First-principles data

PBE+D3 run on Li2SrSnS4 (I-42m), under 2 GPa finished: mean electron effective mass = 0.80 electron masses
LDA run on alpha-SnS (Pnma), -2.4% biaxial strain in the (100) plane finished: volume = 22.2 Å³ per atom [expt.: unstrained SnS (Pnma): volume = 24.19 Å³/atom (diffraction)]
MACE-MPA-0 (machine-learned potential) run on CdInAlO4 (Imma), under biaxial strain of +4.5% in the (001) plane finished: energy relative to the unstrained cell = 20.67 meV/atom, mean in-plane stress, positive in tension = 5.783 GPa
LDA run on Ta2B (I4/mcm) finished: density of states within about 0.2 eV of the Fermi level = 0.482 states/eV per atom
PBEsol run on ScAl6C2Te2 (Pm) finished: density = 4.055 g/cm³, mean distance to the nearest neighbour = 2.216 Å, lattice constant a = 7.595 Å, lattice constant b = 3.191 Å, lattice constant c = 8.846 Å, β of the conventional cell = 111.8 °
PBE run on Cu2NiTi3S8 (R-3m), under biaxial strain of -1.6% in the (0001) plane finished: net magnetic moment = 0.10 μB per atom
SevenNet-0 (machine-learned potential) run on Sr2CuO3 (Immm), +0.75% uniaxial deformation along [010] finished: volume = 15.0 Å³ per atom [expt.: unstrained Sr2CuO3 (Immm): volume = 14.54 Å³/atom (diffraction)]
PBE run on Ag2TaNbO6 (R3) finished: hole mass (harmonic mean over directions) = 1.881 m_e
revPBE run on Sn4Ge3Si5 (Cm), under biaxial strain of +1% in the (010) plane finished: volume = 29.8 Å³ per atom
vdW-DF-cx run on TaW2SnSe3S5 (P3m1), under biaxial strain of +1.6% in the (0001) plane (remark: doubtful: it includes the strain energy of another functional's geometry) finished: energy relative to the unstrained cell = 5.250 meV/atom
PBEsol run on FePtNi6 (P4/mmm), under biaxial strain of +1% in the (110) plane finished: strain normal to the (110) plane = -0.676 %
revPBE run on rock-salt CrN (Fm-3m) (remark: not the ground state) finished: bulk modulus = 202 GPa [expt.: bulk modulus = 257 GPa (powder, 300 K, synchrotron X-ray diffraction in a large-volume press)]
GW (G₀W₀@PBE) run on SrTiO3 (P4mm) finished: calculated smallest direct gap = 3.725 eV [expt.: SrTiO3 (cubic perovskite, Pm-3m): smallest direct gap = 3.75 eV (Γ-Γ)]
vdW-DF run on TaPtSe4 (P2/m), under 3 GPa finished: density of states within about 0.2 eV of the Fermi level = 0.590 states/eV per atom
SevenNet-0+D3(BJ) (machine-learned potential) run on BiScAl2O6 (P21/c) finished: volume = 12.0 Å³ per atom
PBEsol run on LiAgTa2O6 (R3) (remark: doubtful) finished: hole mass (harmonic mean over directions) = 1.857 m_e